[PET-MAD-S 1.6 (machine-learned potential)] Ge2HfN8Si3 in Cm: elastic Debye temperature = 817.3 K
[PBEsol] Na4HF3 in Pm-3m: elastic Debye temperature = 482.8 K
[PET-MAD-S 1.6 (machine-learned potential)] Sn2Pb2SeS3 in P4/mmm: elastic Debye temperature = 227.5 K
[PET-OMAD-S (machine-learned potential)] Al3Ga6InP12Sb2 in C2: elastic Debye temperature = 315.7 K
[PBEsol] F4PbSr in R-3m: elastic Debye temperature = 281.7 K
[PBE] CMoNNb in P3m1: elastic Debye temperature = 728.7 K
[SevenNet-0 (machine-learned potential)] AlIn2O6Y in R3: elastic Debye temperature = 475.3 K
[PBE] AlCrMo in I4mm (remark: doubtful): elastic Debye temperature = 480.0 K
[MACE-MPA-0 (machine-learned potential)] Hf3O2Sn3 in P-62m: elastic Debye temperature = 273.8 K
[PBEsol] Si2Sr in P-3m1: elastic Debye temperature = 369.6 K; vs observed: Si2Sr (P4332): Debye temperature 380 K (polycrystal, from elastic constants, quoted from Hashimoto et al.)
[MACE-MPA-0 (machine-learned potential)] SnGe2O6 in C2: elastic Debye temperature = 261.4 K
[PBEsol] C2SiTi in P3m1: elastic Debye temperature = 684.8 K
[PET-MAD-S 1.6 (machine-learned potential)] C7Ge3Si2 in Cm: elastic Debye temperature = 586.4 K
[PET-OMat-S (machine-learned potential)] Ag2GaInTe4 in I-4: elastic Debye temperature = 164.6 K
[SevenNet-l3i5 (machine-learned potential)] Ba3CdFe2O6 in C2/m: elastic Debye temperature = 351.2 K
[GFN1-xTB (tight binding)] Ti4CN3 in Pm-3m: elastic Debye temperature = 735.2 K
[PBEsol] Ge2NbO8Sc in I-4m2: elastic Debye temperature = 610.0 K
[PBEsol] HfMoO5 in Pmc21: elastic Debye temperature = 209.2 K
[MACE-MPA-0 (machine-learned potential)] HfVO4 in Pmc21: elastic Debye temperature = 294.1 K
[PBE] GaIn2N3 in Cm: elastic Debye temperature = 429.9 K
[MACE-MPA-0 (machine-learned potential)] Cd2O3Zn in C2/m: elastic Debye temperature = 364.1 K
[MACE-MPA-0 (machine-learned potential)] BaO6SnSrTi in Pmmm: elastic Debye temperature = 532.0 K
[MACE-MPA-0 (machine-learned potential)] Al2GaO6Sc in R3: elastic Debye temperature = 738.4 K
[PBE] ordered InSb0.75As0.25 in P-43m (remark: doubtful: the k-mesh, or the interpolation on it, may be too coarse): elastic Debye temperature = 168.8 K
[PBEsol] Fe3W in Fm-3m: elastic Debye temperature = 372.2 K
[PET-OMat-S (machine-learned potential)] AgAu2NiSn2 in Cmcm: elastic Debye temperature = 149.1 K
[PET-OMat-S (machine-learned potential)] ZnCdS2 in P-4m2: elastic Debye temperature = 278.8 K
[PBE] InN3ScY in I4mm: elastic Debye temperature = 569.6 K
[MACE-MPA-0 (machine-learned potential)] ordered Sc0.25Al0.75N in Pm-3m: elastic Debye temperature = 956.4 K
[Stillinger-Weber (force field)] Cd8S4Te3Se in P3m1: elastic Debye temperature = 248.6 K
[MACE-MPA-0 (machine-learned potential)] AgMg3 in Immm: elastic Debye temperature = 252.3 K
[CHGNet 0.3.0 (machine-learned potential)] CuAu-ordered Ga2SbAs in P-4m2: elastic Debye temperature = 143.8 K